Computed values

Task: estimate the rVV10 result for LaH2Br (R-3m) (at 4.5 GPa).
Answer: calculated Eg (direct) 2.892 eV

Q: What does rVV10 give for ZnSnO3 (C2/m)?
A: The calculated Eg (direct) is 1.256 eV.
Experiment gives ZnSnO3 (R-3) a band gap of 3.7 eV (powder, optical absorption).

Q: What does DFT (PBEsol) give for monoclinic In4AlGaN6 (Pm) (uniaxial strain ε = +2% along [100]) (remark: doubtful: the gap is so narrow that the bands may be crossed or inverted)?
A: The calculated Eg (direct) is 0.095 eV.

Task: estimate the r2SCANh result for monoclinic Zn4Mg2Se4TeS (Cm).
Answer: calculated Eg (direct) 1.938 eV

Q: What does TASK give for AlBN2 (Pm) (at 5 GPa)?
A: The calculated Eg (direct) is 4.422 eV.

Q: What does r2SCAN0 give for Ca2ZnO3 (Immm)?
A: The calculated Eg (direct) is 3.706 eV.

Q: What does HSE06 hybrid DFT give for monoclinic In4AsPSb2 (Cm)?
A: The calculated Eg (direct) is 0.315 eV.

Q: What does revPBE0+SOC give for monoclinic BeCuGaS3 (Cm) (at the lattice parameters of BeCuGaSe3)?
A: The calculated Eg (direct) is 2.646 eV.

Q: What does EV93 give for SnZnSe2 (R3m)?
A: The calculated Eg (direct) is 0.874 eV.

Q: What does SOGGA give for orthorhombic CaMn2O5 (Pmmn)?
A: The calculated Eg (direct) is 0.358 eV.

Q: What does DFT-LDA give for rhombohedral Pb4CdSTe4 (R-3m) (under an applied pressure of 6 GPa)?
A: The calculated Eg (direct) is 0.445 eV.

Task: estimate the HSE06 hybrid DFT result for monoclinic Na2NiZnO4 (P2/m) (+2.4% strain along the [100] axis, no transverse cell relaxation) (remark: doubtful).
Answer: calculated Eg (direct) 1.327 eV

Q: What does DFT (PBEsol) give for GaPO4 (F-43m)?
A: The calculated Eg (direct) is 4.426 eV.
In the lab, GaPO4 (P3121) shows a band gap of 7.1 eV.

Task: estimate the PBE0 result for orthorhombic CuGaSSe (I2_12_12_1) (at the lattice parameters of CuInSSe).
Answer: calculated Eg (direct) 1.847 eV
In the lab, unstrained CuGaSSe (I-42d) shows a band gap of 2.08 eV (experimental value quoted from Samanta).

Q: What does r2SCAN+rVV10 give for monoclinic SrPbCdO2ICl (Cm) (at the lattice parameters of CaPbCdO2ICl)?
A: The calculated Eg (direct) is 3.396 eV.

Task: estimate the r2SCAN+rVV10 result for rhombohedral Zn4S3Se (R3m).
Answer: calculated Eg (direct) 2.143 eV